Relaxed structures from a DFT study of Rh on Si's site in Si3N4 (P63/m)

They can include metastable forms and reference structures, such as a clean host or a free molecule. Learned potentials proposed many of the starting structures, and made any amorphous part.

A periodic cell (N48RhSi35, charge -1), relaxed in HSE06 with forces of up to 0.13 eV/Å left:
84
Lattice="3.8028 -6.5866 5.8122 -7.6055 0 5.8122 -3.8028 -6.5866 -5.8122" pbc="T T T"
N -2.766 -8.773 -2.18
N -2.39 -4.548 -2.169
Si -4.034 -4.004 -2.166
N -6.321 -6.455 -2.12
N -1.065 -11.197 -0.9
N -1.501 -6.742 -0.755
Si -3.543 -9.319 -0.732
N -5.119 -8.56 -0.702
N -9.039 -6.77 -0.72
Si -6.25 -5.457 -0.714
Si -1.585 -5.017 -0.734
N -4.817 -4.473 -0.685
N -1.383 -1.976 -0.741
N 0.109 -8.427 0.638
N -2.604 -8.903 0.73
N -7.593 -8.766 0.719
Si -5.992 -8.11 0.735
Si -8.983 -7.714 0.729
Si -1.364 -7.628 0.71
N -6.208 -6.394 0.75
N -2.408 -4.582 0.737
Si -4.02 -3.937 0.737
N -3.811 -2.226 0.719
Si -2.222 -1.549 0.723
Rh -0.46 -10.231 0.777
Si -2.474 -12.116 2.211
Si -5.406 -11.658 2.181
N -3.813 -11.01 2.165
Si -3.553 -9.317 2.185
N -5.123 -8.547 2.173
N -9.025 -6.766 2.179
N -1.489 -6.764 2.194
Si -6.235 -5.436 2.19
Si 1.408 -5.409 2.19
Si -9.23 -5.017 2.157
Si -1.586 -5.037 2.191
N -7.599 -4.39 2.198
N -4.816 -4.433 2.189
N 0.01 -4.383 2.184
Si -7.373 -2.682 2.185
Si 0.224 -2.668 2.178
N -1.37 -1.975 2.188
N -1.033 -11.315 2.369
N -6.21 -11.166 3.618
Si -7.82 -10.517 3.636
N -7.598 -8.777 3.633
N -2.754 -8.81 3.625
N -0.029 -8.845 3.585
Si 1.565 -8.152 3.598
Si -5.994 -8.109 3.637
Si -1.377 -7.762 3.62
Si -8.98 -7.724 3.622
N -6.199 -6.379 3.644
N 1.296 -6.444 3.58
N -2.422 -4.594 3.641
Si -4.012 -3.907 3.625
N -6.564 -2.176 3.638
N -3.8 -2.206 3.629
Si -5.169 -1.138 3.645
Si -2.204 -1.552 3.658
Si -5.437 -11.61 5.112
N -3.805 -10.985 5.086
Si -3.563 -9.284 5.084
N -5.102 -8.507 5.065
N -1.431 -6.812 5.075
Si 1.343 -5.508 5.056
Si -6.196 -5.396 5.079
Si -1.606 -5.081 5.089
N -7.588 -4.377 5.097
N -4.811 -4.372 5.067
N -0.019 -4.425 5.087
Si -7.388 -2.658 5.083
N -6.207 -11.091 6.544
N -2.763 -8.784 6.541
Si -5.886 -8 6.518
Si -1.372 -7.753 6.536
N 1.316 -6.437 6.532
N -6.055 -6.285 6.533
N -2.439 -4.626 6.536
Si -4.012 -3.897 6.53
N -6.583 -2.161 6.538
N -5.129 -8.522 7.984
N -1.424 -6.801 7.987
N -4.811 -4.378 7.975

A periodic cell (N48RhSi35, charge +3), relaxed in DD-RSH-CAM with forces of up to 0.11 eV/Å left:
84
Lattice="3.8028 -6.5866 5.8122 -7.6055 0 5.8122 -3.8028 -6.5866 -5.8122" pbc="T T T"
N -2.769 -8.804 -2.173
N -6.219 -6.39 -2.153
N -2.425 -4.603 -2.169
Si -3.991 -3.894 -2.09
N -1.043 -11.078 -0.846
Si -3.601 -9.284 -0.737
N -5.156 -8.548 -0.712
N -9.019 -6.799 -0.727
N -1.452 -6.785 -0.735
Si -6.214 -5.441 -0.701
Si -1.587 -5.057 -0.72
N -4.822 -4.411 -0.69
N -1.378 -1.969 -0.736
Rh -0.373 -10.402 0.732
N -2.703 -8.883 0.732
N -7.603 -8.783 0.735
N -0.001 -8.651 0.723
Si -6.013 -8.12 0.729
Si -8.991 -7.758 0.72
Si -1.475 -7.657 0.73
N -6.188 -6.392 0.737
N -2.411 -4.605 0.727
Si -3.997 -3.907 0.748
N -3.792 -2.2 0.719
Si -2.199 -1.54 0.731
Si -2.525 -12.086 2.202
N -3.832 -10.992 2.203
Si -3.602 -9.286 2.199
N -5.162 -8.552 2.179
N -9.04 -6.808 2.183
N -1.459 -6.785 2.192
Si -6.138 -5.478 2.179
Si 1.381 -5.414 2.169
Si -9.276 -5.117 2.198
Si -1.592 -5.048 2.188
N -7.609 -4.396 2.172
N -4.809 -4.407 2.187
N 0.001 -4.392 2.162
Si 0.214 -2.677 2.172
N -1.363 -1.961 2.186
N -1.047 -11.083 2.303
Si -7.772 -10.479 3.533
N -6.223 -11.205 3.625
N -2.772 -8.812 3.64
N -0.006 -8.783 3.599
Si -5.999 -8.102 3.629
Si 1.59 -8.11 3.63
Si -9.004 -7.756 3.634
Si -1.399 -7.749 3.637
N -6.2 -6.383 3.63
N 1.395 -6.39 3.613
N -2.425 -4.608 3.633
Si -4.002 -3.902 3.634
N -6.578 -2.173 3.626
N -3.79 -2.195 3.637
Si -2.198 -1.537 3.643
Si -5.163 -1.158 3.631
N -7.601 -8.78 3.661
N -7.602 -4.386 4.992
Si -5.404 -11.676 5.072
Si -3.584 -9.266 5.098
N -5.165 -8.554 5.079
N -1.397 -6.801 5.08
Si 1.259 -5.506 5.071
Si -6.208 -5.414 5.065
Si -1.623 -5.08 5.083
N -4.82 -4.402 5.069
N -0.026 -4.402 5.094
Si -7.395 -2.658 5.076
N -3.812 -10.989 5.203
N -6.227 -11.187 6.538
N -2.779 -8.756 6.54
Si -5.92 -8.042 6.526
Si -1.363 -7.747 6.534
N -6.193 -6.355 6.524
N 1.401 -6.389 6.541
N -2.44 -4.627 6.533
Si -4.014 -3.909 6.508
N -6.587 -2.19 6.529
Si -3.578 -9.176 7.992
N -5.173 -8.541 7.987
N -1.389 -6.802 7.987
Si -1.616 -5.092 7.973
N -4.816 -4.41 7.959

A periodic cell (N48RhSi35, charge -1), relaxed in DD-RSH-CAM:
84
Lattice="3.8028 -6.5866 5.8122 -7.6055 0 5.8122 -3.8028 -6.5866 -5.8122" pbc="T T T"
N -2.778 -8.762 -2.182
N -2.389 -4.568 -2.164
N -6.303 -6.443 -2.124
Si -4.02 -3.978 -2.133
N -1.11 -11.128 -0.971
Si -3.555 -9.312 -0.733
N -5.133 -8.558 -0.706
N -9.028 -6.785 -0.727
N -1.473 -6.755 -0.745
Si -6.235 -5.447 -0.712
Si -1.578 -5.031 -0.728
N -4.807 -4.458 -0.663
N -1.384 -1.964 -0.741
N -2.645 -8.884 0.73
N -7.592 -8.769 0.713
N 0.085 -8.49 0.686
Si -5.995 -8.106 0.733
Si -8.983 -7.724 0.727
Si -1.37 -7.655 0.719
N -6.202 -6.388 0.748
N -2.4 -4.588 0.74
Si -4.003 -3.926 0.749
N -3.803 -2.211 0.728
Si -2.217 -1.523 0.722
Rh -0.407 -10.329 0.771
Si -2.469 -12.088 2.219
Si -5.407 -11.664 2.176
N -3.821 -11.005 2.167
Si -3.564 -9.308 2.185
N -5.137 -8.548 2.174
N -9.015 -6.782 2.183
N -1.479 -6.771 2.194
Si -6.225 -5.433 2.189
Si 1.406 -5.408 2.178
Si -9.21 -5.04 2.17
Si -1.579 -5.046 2.193
N -7.592 -4.391 2.198
N -4.809 -4.427 2.191
N 0.012 -4.379 2.185
Si -7.381 -2.681 2.184
Si 0.216 -2.664 2.178
N -1.374 -1.965 2.185
N -1.062 -11.231 2.417
N -6.213 -11.183 3.617
Si -7.819 -10.513 3.598
N -7.596 -8.776 3.624
N -2.769 -8.794 3.629
N -0.023 -8.831 3.618
Si -5.999 -8.105 3.636
Si 1.564 -8.14 3.6
Si -1.379 -7.762 3.624
Si -8.981 -7.734 3.629
N -6.19 -6.376 3.641
N 1.302 -6.435 3.576
N -2.419 -4.601 3.639
Si -4.003 -3.909 3.624
N -6.572 -2.175 3.635
N -3.797 -2.207 3.628
Si -5.17 -1.15 3.639
Si -2.206 -1.543 3.654
Si 1.346 -5.481 5.039
Si -5.419 -11.631 5.099
N -3.799 -10.984 5.082
Si -3.576 -9.279 5.083
N -5.125 -8.519 5.073
N -1.427 -6.813 5.079
Si -6.2 -5.399 5.078
Si -1.604 -5.085 5.087
N -7.588 -4.373 5.095
N -4.808 -4.382 5.06
N -0.026 -4.42 5.086
Si -7.396 -2.655 5.082
N -6.188 -11.15 6.545
N -2.772 -8.78 6.54
Si -5.922 -8.017 6.525
Si -1.377 -7.756 6.536
N 1.36 -6.403 6.532
N -6.092 -6.302 6.526
N -2.435 -4.629 6.53
Si -4.005 -3.899 6.512
N -6.589 -2.16 6.537
N -4.807 -4.385 7.941
N -5.139 -8.528 7.984
N -1.418 -6.804 7.986
